Simulation summary

DFT-PBEsol run on tetragonal rutile SnO2, Imma input geometry finished: elastic stiffness constant C44 = 89.93 GPa, energy relative to the rutile phase = -0.120 meV atom⁻¹; vs experimental value: C44 = 103.7 GPa (single crystal)
MACE-MPA-0+D3(BJ) (machine-learned potential) run on As2S3 [P-1], uniaxial [100] strain of -2.25%, laterally clamped finished: E(ε) − E(0) = 2.212 meV atom⁻¹, uniaxial normal stress (compression negative) = -1.353 GPa
DFT-PBEsol run on LiAgCl2 [R-3m] finished: V/N = 18.4 A^3/atom
DFT-PBEsol run on α-quartz SiO2 [P3121], under 20 GPa finished: calculated VBM–CBM gap = 6.48 eV; vs experimental value: SiO2 (quartz, P3121) at ambient pressure: band gap = 9.0 eV (approximate)
DFT-PBE run on TiTaNbCo9 [Amm2], uniaxial [100] strain of +2%, laterally clamped (remark: doubtful) finished: magnetization M = 0.50 μ_B/atom
DFT-PBE run on Pb2ZnS2Se [P-3m1] (remark: doubtful) finished: DOS within ~0.2 eV of EF = 0.022 states/eV per atom
DFT-PBE run on Sc3AlO6 [Cm] (remark: doubtful) finished: reciprocal of the direction-averaged inverse hole effective mass = 2.829 m_0
DFT-PBEsol run on Bi2Te2Se, nanosheet, under an in-plane biaxial strain of +1.6% finished: electron affinity (EA) = 4.84 eV